Calculated properties

| compound | space group | case | theory | remark | result | experimental value |
|---|---|---|---|---|---|---|
| GeBiTe2(1 1 0) slab | P2/m, no. 10 | slab thickness = 12.3 Å | GGA-PBEsol | - | E_surf 0.1 J m⁻² | - |
| GeSc2SeTe3(1 0 0) slab | Imm2, no. 44 | slab thickness = 14.3 Å | GGA-PBEsol | - | E_surf 0.3 J m⁻² | - |
| beta-HgS(1 1 0) slab | - | slab thickness = 10.4 Å | GGA-PBEsol | - | calculated band gap E_g 0.5 eV | HgS (F-43m): optical gap = 0.54 eV (film, absorption edge from transmission and reflection) |
| Hf2ZrTiS8 | - | sheet | SCAN | - | electron affinity χ 5.5 eV | - |
| Nb3VC2N2(11-20) slab | P-6m2, no. 187 | slab thickness = 5.4 Å | GGA-PBE | - | DOS near E_F (about ±0.2 eV) 0.449 states/eV per atom | - |
| GeSi5C5Sn | P3m1, no. 156 | point defect Sb_Si (site 1 of 5), on 1 of 15 sublattice sites | GGA-PBEsol | - | substitutional energy 3.3 eV | - |
| SbAsO4 | P21/m | - | PBE+D3(BJ) | doubtful | average distance between As and its 4 nearest neighbours 1.722 Å | - |
| ZnSiPAs | Cc, no. 9 | - | GLLB-SC | - | harmonic average of the effective mass of holes over crystal directions 0.254 m0 | - |
| BaSb2O6 | P-31m, no. 162 | - | PBEsol+D3 | - | calculated widest DOS gap near the Fermi level E_F 3.054 eV; calculated E_LUMO − E_HOMO 3.054 eV | - |
| HfZr3O8 | Pmm2, no. 25 | point defect Ti_Zr (site 2 of 2), on 1 of 6 sublattice sites | r²SCAN | - | substitutional energy 1.5 eV | - |
| KAgSb2S4 | C2, no. 5 | - | PET-OMAD-S (machine-learned potential) | - | cell volume per atom 26 Å^3/atom | - |
| HgZnSSe | P3m1 | (11-20) surface, 8.1 Å film | GGA-PBEsol | - | electron affinity χ 4.5 eV | - |
| Ge2SSe | - | point defect Al_Ge (next to 2 S and 1 Se) in a sheet, 6.25% Al substitution | LAK | - | calculated widest DOS gap near the Fermi level E_F 0.608 eV; calculated E_LUMO − E_HOMO 0.000 eV | - |
| BAs | P3m1, no. 156 | freestanding sheet, 1L | HSE06@PBE | - | ionization potential 5.1 eV | - |
| Sc2AlN3(1 0 0) slab | Cmc2_1, no. 36 | slab thickness = 16.0 Å | GGA-PBEsol | - | mean nearest-neighbour distance 1.965 Å; film thickness measured between the outermost atomic centers 14.05 Å; shortest interatomic distance d_min 1.883 Å | - |
| In2Al3As5 | Cm, no. 8 | - | GGA-PBEsol | - | lattice parameter a 7.137 Å; b-axis lattice constant 20.65 Å; cell length c 4.120 Å | - |